Experiment gives unstrained KMgF3 (Pm-3m) a volume of 12.67 Å³/atom (diffraction). Calculations on parascandolaite (KMgF3) (-1% (110) biaxial strain) with SevenNet-l3i5+D3(BJ) (machine-learned potential) yield a volume of 12.8 Å³ per atom.
In the lab, unstrained Ti5Sn3 (P63/mcm) shows a volume of 19.13 Å³/atom (diffraction). Calculations on Ti5Sn3 [P63/mcm] (-1.2% (0001) biaxial strain) with PET-OMat-S (machine-learned potential) yield a volume of 18.9 Å³ per atom.
With DFT-PBE, we obtain for Y2CoGa8 [P4/mmm] (ε_[001] = +2%, uniaxial) a volume of 18.5 Å³ per atom.
With DFT-PBEsol, we obtain for SnGe3 [P3m1] (ε_[0001] = +2.4%, uniaxial) a volume of 26.1 Å³ per atom.
Calculations on Sn3S5Se [P3m1] (-0.75% biaxial strain in the (0001) plane) with PBE+D3(BJ) yield a volume of 22.8 Å³ per atom.
When unstrained ZnSe (P63mc) is measured, the volume is 22.39 Å³/atom (diffraction). With Stillinger-Weber (force field), we obtain for hexagonal ZnSe (-1% (0001) biaxial strain) a volume of 22.5 Å³ per atom.
Calculations on Ba2ZrTiO6 [P4/mmm] (ε_[001] = -1%, uniaxial) with DFT-PBEsol yield a volume of 13.5 Å³ per atom.
With PBE+D3(BJ), we obtain for Ga2B2N3P [Pmm2] (at a pressure of 2 GPa) a volume of 10.7 Å³ per atom.